Heusler TiCo2Al (Fm-3m), Re substituting for Ti, 1 in 8 by DFT (r2SCAN) → lattice constant a 5.808 Å, mean distance from the doped site to its 8 nearest neighbours 2.498 Å, change in volume per atom 0.478 %
Ba2TiTaO6 (Fm-3m), W substituting for Ta, 1 in 4 by DFT (r2SCAN) → lattice constant a 8.086 Å, mean distance from the doped site to its 6 nearest neighbours 2.006 Å, change in volume per atom -0.520 %
GaAl<sub>6</sub>NP<sub>6</sub> (No. 8) by DFT (r2SCAN) → lattice constant a 16.25 Å, lattice constant b 3.762 Å, lattice constant c 9.207 Å
NbW3 (P42/mmc) by DFT (r2SCAN) → lattice constant a 5.120 Å, lattice constant c 5.062 Å
Ba<sub>2</sub>Rh (No. 164) by DFT (r2SCAN) → lattice constant a 4.505 Å, lattice constant c 7.451 Å
SnGe<sub>11</sub> (No. 157), substitutional Sb impurity at the Ge site (site 3 of 5), 1 in 66 by DFT (r2SCAN) → lattice constant a 7.066 Å, lattice constant c 6.677 Å, mean distance from the doped site to its 4 nearest neighbours 2.698 Å, change in volume per atom 1.214 %
MgAu5Ag2 (C2/m) by DFT (r2SCAN) → lattice constant a 5.790 Å, lattice constant b 5.794 Å, lattice constant c 8.744 Å
Ti<sub>2</sub>Ir<sub>2</sub>Co<sub>2</sub>ZnGa (No. 115), substitutional Mg impurity at the Ti site (site 2 of 2), 1 in 8 by DFT-PBEsol → lattice constant a 4.195 Å, lattice constant c 5.928 Å, mean distance from the doped site to its 8 nearest neighbours 2.602 Å, change in volume per atom -0.201 %
TaSi<sub>2</sub> (No. 153), substitutional W impurity at the Si site, 1 in 18 by DFT (r2SCAN) → lattice constant a 4.779 Å, lattice constant c 6.652 Å, mean distance from the doped site to its 14 nearest neighbours 2.860 Å, change in volume per atom 1.458 %
CsLi<sub>2</sub>H<sub>6</sub>N<sub>3</sub> (No. 63) by DFT (r2SCAN) → lattice constant a 8.675 Å, lattice constant b 11.12 Å, lattice constant c 5.378 Å [experiment: a = 8.726, b = 11.151, c = 5.445 Å (diffraction, on the paper's own axes)]
Pt<sub>3</sub>Cu<sub>4</sub> (No. 146) by DFT (r2SCAN) → lattice constant a 7.018 Å, lattice constant c 6.563 Å
K2ThAu2Te4 (C2/m) by DFT (r2SCAN) → lattice constant a 17.43 Å, lattice constant b 4.581 Å, lattice constant c 8.442 Å
TaWCo<sub>4</sub> (No. 164) by DFT-PBEsol → lattice constant a 4.652 Å, lattice constant c 7.607 Å, density 13.99 g/cm³, mean distance to the nearest neighbour 2.437 Å, shortest distance between two atoms 2.308 Å
Mg<sub>6</sub>Bi<sub>2</sub>N (No. 225) by DFT (r2SCAN) → lattice constant a 9.012 Å
VHfTaC<sub>3</sub> (No. 156) by DFT (r2SCAN) → lattice constant a 3.144 Å, lattice constant c 7.587 Å
PdFeTe<sub>2</sub> (No. 164) by DFT-PBEsol → lattice constant a 3.975 Å, lattice constant c 5.504 Å